{"formula": "NaTiS2", "sg": "R-3m", "xc": "r²SCAN", "energy of formation [eV/atom]": -1.56}
{"formula": "Sr3CuO2F4", "sg": "P4/mmm", "xc": "r²SCAN", "energy of formation [eV/atom]": -3.30}
{"formula": "Al2NbO5F", "sg": "C2/m", "xc": "r²SCAN+D4", "energy of formation [eV/atom]": -3.22}
{"formula": "MoO3", "sg": "P4/nmm", "xc": "r²SCAN+rVV10", "energy of formation [eV/atom]": -2.05, "measured": "MoO3 (Pnma): formation enthalpy = -757.38 kJ/mol"}
{"formula": "BaFeN", "sg": "P4/nmm", "xc": "r²SCAN+rVV10", "energy of formation [eV/atom]": -0.27}
{"formula": "Ba9Hf7O21(OH)4", "sg": "P1", "xc": "HSE", "energy of formation [eV/atom]": -3.08}
{"formula": "SmBiO", "sg": "P4/nmm", "xc": "r²SCAN", "energy of formation [eV/atom]": -2.33}
{"formula": "BiCdO2Br", "sg": "I4mm", "xc": "r²SCAN+rVV10", "energy of formation [eV/atom]": -1.27}
{"formula": "Rb2KInF6", "sg": "C2/c", "xc": "r²SCAN", "energy of formation [eV/atom]": -2.96}
{"formula": "Sr2BN2H", "sg": "R-3m", "xc": "r²SCAN", "energy of formation [eV/atom]": -1.07}
{"formula": "CsPdF3", "sg": "Pm-3m", "xc": "HSE", "energy of formation [eV/atom]": -2.03}
{"formula": "Na3AlH4I2", "sg": "Cmc21", "xc": "GGA-PBE", "energy of formation [eV/atom]": -0.56}
{"formula": "lithium cobaltate", "sg": "Pmmn", "xc": "r²SCAN", "energy of formation [eV/atom]": -1.67, "measured": "LiCoO2 (R-3m): formation enthalpy = -678.1 kJ/mol (powder, 298 K, high-temperature oxide melt drop solution calorimetry)"}
{"formula": "Ni3O4", "sg": "Fd-3m", "xc": "r²SCAN", "energy of formation [eV/atom]": -1.13}
{"formula": "LuOs3B2", "sg": "Imma", "case": "without spin polarization", "xc": "GGA-PBE", "energy of formation [eV/atom]": -0.32}
{"formula": "Pd5Br2Cl8", "sg": "C2/m", "xc": "r²SCAN+rVV10", "energy of formation [eV/atom]": -0.64}
{"formula": "CoAlO3", "sg": "R-3", "xc": "r²SCAN+U", "energy of formation [eV/atom]": -2.26}
{"formula": "Mn2CoCuSb2", "sg": "R3m", "xc": "r²SCAN", "energy of formation [eV/atom]": -0.17}
{"formula": "2H-niobium disulphide", "xc": "r²SCAN+rVV10", "energy of formation [eV/atom]": -1.23, "measured": "NbS2 (phase not stated): formation enthalpy = -356 kJ/mol (298.15 K)"}
{"formula": "Cs2AgF6", "sg": "I4/mmm", "xc": "HSE", "energy of formation [eV/atom]": -1.82}
{"formula": "Ba2FeO4", "sg": "C2/m", "xc": "r²SCAN", "energy of formation [eV/atom]": -2.41}
{"formula": "MgSiO3", "sg": "Cc", "xc": "r²SCAN", "energy of formation [eV/atom]": -2.94, "measured": "MgSiO3 (enstatite (orthorhombic), Pbca): formation enthalpy = -1545.6 kJ/mol (298.15 K)"}
{"formula": "Ca2P3I", "sg": "C2/c", "xc": "r²SCANh", "energy of formation [eV/atom]": -1.06}
{"formula": "CuFeO2", "sg": "P41212", "xc": "r²SCAN", "energy of formation [eV/atom]": -1.13, "measured": "CuFeO2 (R-3m): formation enthalpy = -512.9 kJ/mol (298 K, Kubaschewski's thermochemical tables)"}
{"formula": "SrZn2", "sg": "P4/nmm", "xc": "r²SCAN", "energy of formation [eV/atom]": -0.23}
{"formula": "Cs3AgSi5", "sg": "Imm2", "xc": "r²SCAN", "energy of formation [eV/atom]": -0.01}
{"formula": "Rb3As7", "sg": "R3m", "xc": "r²SCAN+rVV10", "energy of formation [eV/atom]": -0.35}
{"formula": "BiGaO3", "sg": "R3c", "xc": "HSE06+D3", "energy of formation [eV/atom]": -1.58}
{"formula": "ScNiSi", "sg": "F-43m", "xc": "GGA-PBE", "energy of formation [eV/atom]": -0.65}
{"formula": "CuBeAlSe3", "sg": "C222", "case": "without spin polarization", "xc": "HSE", "energy of formation [eV/atom]": -0.82}
{"formula": "LuCd2NbO6", "sg": "R3", "xc": "HSE", "energy of formation [eV/atom]": -2.32}
{"formula": "Na4CaP2", "sg": "R-3m", "xc": "r²SCAN", "energy of formation [eV/atom]": -0.63}